Calculated properties

Calculations on MgGeN2 (R-3m) with r2SCAN meta-GGA yield a computed direct band gap of 3.524 eV. Experiment gives MgGeN2 (Pna21) a band gap of 4.28 eV (film, optical transmittance).
Calculations on TiSHBr (R3m) (on the lattice of TiSHCl) with rVV10 yield a computed direct band gap of 1.325 eV.
Calculations on Zn2STe (I-42d) with DFT (PBEsol) yield a mean atomic volume of 23.1 Å³/atom.
Calculations on Zr3Co3Zn2Hg (#38) (-4.5% biaxial strain in (001), no Poisson relaxation) with HSE06 hybrid DFT yield a computed VBM–CBM gap of 0.00 eV.